First-principles data

Calculations on GaAl5P6 [C222] with GLLB-SC yield a theoretical electronic band gap of 2.76 eV.
Calculations on orthorhombic Rb2AuF [Cmcm, #63] with r²SCAN yield a volume of 30.1 Å³/atom.
Calculations on tetragonal Sc3RhNi2 [P4/mmm, #123] with r²SCAN+rVV10 yield a volume of 15.8 Å³/atom.
With r²SCAN, we obtain for trigonal SrFe2O6 [P-31m, #162] (remark: not the ground state; doubtful) an effective mass of electrons of 1.85 m0.
Calculations on AlGa3N4 [Pmm2] with DD-r²SCANH yield a theoretical E_g^dir of 4.168 eV. In the lab, AlGa3N4 (alloy, P63mc) shows a band gap of 3.95 eV (film, 106 nm, 300 K, spectroscopic ellipsometry).
Calculations on tetragonal K2MgTiTe4 [I-42m, #121] with GGA-PBEsol yield a lowest zone-center optical phonon frequency (negative if imaginary) of 52.07 cm⁻¹.
With GFN1-xTB (tight binding), we obtain for tungstenite (tungsten disulfide) [P63/mmc, #194] (shear strain of +3.38% between the [11-20] and [0001] directions) (remark: doubtful: it relaxed to a cell whose proportions differ from the given one's by over 8%) an E_strain of 0.719 meV/atom and a shear stress of 0.372 GPa.
With vdW-DF3-opt1, we obtain for Zr4Cr [R-3m] a volume of 19.9 Å³/atom.